Calculated properties

[DFT (PBEsol)] CdZnO₂ (R3m, #160), at 8 GPa (remark: without LO-TO splitting): highest-frequency Γ mode without LO–TO splitting = 593 cm-1
[DFT (PBEsol)] CsRbCl₂ (P3̄m1, #164) (remark: without LO-TO splitting): highest-frequency Γ mode without LO–TO splitting = 145 cm-1
[rigid-ion Morse (force field)] MgZnO₂ (P3m1, #156), +3% shear strain between [1-100] and [11-20] (remark: without LO-TO splitting): highest-frequency Γ mode without LO–TO splitting = 637 cm-1
[DFT (PBE)] LiLaMo₂O₈ (I4̄, #82) (remark: without LO-TO splitting): highest-frequency Γ mode without LO–TO splitting = 871 cm-1
[rev-vdW-DF2] BP (P6̄m2, #187) (remark: without LO-TO splitting): highest-frequency Γ mode without LO–TO splitting = 966 cm-1; vs lab value: BP (zinc blende, F-43m): highest zone-centre phonon 794 cm⁻¹ (300 K, Raman scattering)
[Stillinger-Weber (force field)] Cd₂HgS₃ (Imm2, #44), -2.25% biaxial strain in the (001) plane, other dimensions held (remark: without LO-TO splitting): highest-frequency Γ mode without LO–TO splitting = 390 cm-1
[DFT (PBEsol)] AlBNAs (R3m, #160) (remark: without LO-TO splitting): highest-frequency Γ mode without LO–TO splitting = 863 cm-1
[SevenNet-l3i5 (machine-learned potential)] KNaTaNbO₆ (Pmmm, #47) (remark: without LO-TO splitting): highest-frequency Γ mode without LO–TO splitting = 849 cm-1
[GFN1-xTB (tight binding)] zinc-blende AlP (F-43m), -1.5% uniaxial strain along [110] (remark: without LO-TO splitting): highest-frequency Γ mode without LO–TO splitting = 378 cm-1; vs lab value: unstrained AlP (F-43m): zone-centre TO phonon 54.6 meV (300 K)
[PET-OMat-S (machine-learned potential)] CrNiF4 (Cmmm) (remark: not the ground state; without LO-TO splitting): highest-frequency Γ mode without LO–TO splitting = 512 cm-1
[MACE-MPA-0 (machine-learned potential)] Pb2SnS2Se (Imm2) (remark: without LO-TO splitting): highest-frequency Γ mode without LO–TO splitting = 191 cm-1
[PET-OMAD-S (machine-learned potential)] Sc₂YN₃ (C2/m, #12) (remark: without LO-TO splitting): highest-frequency Γ mode without LO–TO splitting = 642 cm-1
[DFT (PBE)] Bi₄Se₃Te₃, sheet, on the lattice of Bi4S3Te3 (remark: without LO-TO splitting): highest-frequency Γ mode without LO–TO splitting = 166 cm-1
[DFT (PBEsol)] MgCu₃S₂Se₂ (P3m1, #156) (remark: without LO-TO splitting): highest-frequency Γ mode without LO–TO splitting = 362 cm-1
[DFT (PBEsol)] ZnSnO₃ (R32, #155) (remark: without LO-TO splitting): highest-frequency Γ mode without LO–TO splitting = 642 cm-1
[PET-MAD-S 1.6+D3(BJ) (machine-learned potential)] wolframite-type ScTaO4 (P2/c), -4.5% biaxial strain in the (001) plane (remark: without LO-TO splitting): highest-frequency Γ mode without LO–TO splitting = 874 cm-1
[DFT (r2SCAN)] ThCr2Si2-type YIr₂Si₂, at 9 GPa (remark: without LO-TO splitting): highest-frequency Γ mode without LO–TO splitting = 534 cm-1
[DFT (PBE)] wurtzite CuI (P63mc), +0.8% uniaxial strain along [0001] (remark: without LO-TO splitting): highest-frequency Γ mode without LO–TO splitting = 134 cm-1; vs lab value: unstrained CuI (F-43m): highest zone-centre phonon 126 cm⁻¹ (300 K, inelastic neutron scattering)
[PET-MAD-S 1.6 (machine-learned potential)] Al₄Sb₃As (P4̄3m, #215) (remark: without LO-TO splitting): highest-frequency Γ mode without LO–TO splitting = 347 cm-1
[PET-OMat-S (machine-learned potential)] CuGaW2O8 (P2) (remark: without LO-TO splitting): highest-frequency Γ mode without LO–TO splitting = 817 cm-1
[DFT (PBEsol)] Cd₄S₃Se (Pm, #6) (remark: without LO-TO splitting): highest-frequency Γ mode without LO–TO splitting = 290 cm-1
[DFT (PBEsol)] β-Si₃N₄, +2.25% biaxial strain in the (11-20) plane, other dimensions held (remark: without LO-TO splitting): highest-frequency Γ mode without LO–TO splitting = 986 cm-1; vs lab value: unstrained Si3N4 (beta, P63/m): highest zone-centre phonon 1045 cm⁻¹ (ceramic, 300 K, micro-Raman)
[PET-OMAD-S (machine-learned potential)] B2 MgAg, -1.5% uniaxial strain along [110] (remark: without LO-TO splitting): highest-frequency Γ mode without LO–TO splitting = 216 cm-1
[PET-OMAD-S+D3(BJ) (machine-learned potential)] Hf₃SSe₅ (P3m1, #156), at 1 GPa (remark: without LO-TO splitting): highest-frequency Γ mode without LO–TO splitting = 314 cm-1
[PET-OMAD-S (machine-learned potential)] CuIn₄ (I4/mmm, #139) (remark: without LO-TO splitting): highest-frequency Γ mode without LO–TO splitting = 126 cm-1
[GFN1-xTB (tight binding)] Ga₃AlAs₄ (Cm, #8) (remark: without LO-TO splitting): highest-frequency Γ mode without LO–TO splitting = 323 cm-1
[DFT (r2SCAN)] ThPt₂Si₂ (I4/mmm, #139), -1.2% biaxial strain in the (100) plane (remark: without LO-TO splitting): highest-frequency Γ mode without LO–TO splitting = 431 cm-1
[DFT (PBE)] CdHg₂SeTe₂ (P3m1, #156) (remark: without LO-TO splitting): highest-frequency Γ mode without LO–TO splitting = 148 cm-1
[GFN1-xTB (tight binding)] ZrTi₄N₅ (I4/m, #87) (remark: without LO-TO splitting): highest-frequency Γ mode without LO–TO splitting = 523 cm-1
[DFT (PBEsol)] Cs₂AgYCl₆ (Fm3̄m, #225) (remark: without LO-TO splitting): highest-frequency Γ mode without LO–TO splitting = 295 cm-1
[DFT (PBE)] WS₂, sheet, +1.5% biaxial strain in its plane (remark: without LO-TO splitting): highest-frequency Γ mode without LO–TO splitting = 420 cm-1
[DFT (r2SCAN)] EuH₂ (Fm3̄m, #225) (remark: without LO-TO splitting): highest-frequency Γ mode without LO–TO splitting = 960 cm-1